Calculated properties

Nb4C2PS2 in R3m, rhombohedral was studied in r²SCAN+rVV10, from the Fermi surface, where its ⟨ωp⟩ equals 3.08 eV.

ScCoBC in P4/nmm, tetragonal was studied in r2SCAN, where its density ρ equals 4.91 g cm⁻³, its atomization energy per atom equals 6.13 eV/atom and its DOS at the Fermi level equals 0.428 per eV per atom.

lithium perrhenate (LiReO4) in P-421m, tetragonal was studied in r2SCAN, where its electron density-of-states effective mass equals 12.38 mₑ, its effective electron mass mn* in the direction of lowest mass equals 2.76 mₑ, its largest principal value of the conduction-band effective mass tensor equals 36.95 mₑ, its energy separation to the next conduction band at the CBM equals 0.09 eV, its hole DOS mass equals 2.40 mₑ and its hole effective mass in the lightest direction equals 1.57 mₑ.

lanthanum oxyfluoride (LaOF) in F-43m, cubic was studied in GW (G0W0 from r²SCAN), where its computed energy gap equals 7.6 eV.

Tc4O11F6 in P-1 (gap: G0W0, wavelength: 589, thickness: 500) was studied in an independent-particle absorption spectrum (r²SCAN+rVV10, shifted to G0W0's gap), where its computed energy of the absorption threshold above the fundamental gap equals 0.04 eV, its n(589 nm) equals 2.30 and its 589 nm birefringence equals 0.364.

BaAuP in P213, cubic was studied in HSE06, where its computed min. direct gap equals 1.25 eV.

CsCl-type TlI in Pm-3m was studied in HSE06, where its computed energy gap equals 2.2 eV. Measurements on TlI (Cmcm) find a band gap of 2.87 eV (single crystal, 2 K, polarised reflectance).

Within r2SCAN, Sc3Ir4In in Im-3m, cubic is found to have a computed energy gap of 0.0 eV.

LaIrGa in I41md was studied in isotropic Eliashberg theory in PBEsol, where its isotropic Eliashberg Tc equals 3.0 K.

Within HSE06, Cd4ZnTe5 in I-4, tetragonal is found to have a computed energy gap of 1.7 eV. Measurements on Cd4ZnTe5 (alloy, F-43m) find a band gap of 1.57 eV (300 K, optical transmission cut-on).

HoCoIn5 in P4/mmm, tetragonal was studied in PBEsol, quasi-harmonic to first order, where its mean linear thermal expansivity at 300 K calculated with the PBEsol functional equals 14.9 ppm/K, its linear thermal expansivity α averaged from 300 K to 1000 K using the PBEsol functional equals 15.4 ppm/K, its PBEsol Grüneisen parameter γ at 300 K equals 1.82 and its (∂P/∂T)_V at 300 K from PBEsol equals 3.47 MPa/K.

Within r²SCAN+D4, AgHg2PBr2 in I-42d, tetragonal is found to have a magnetic moment of 0.0 μB/atom.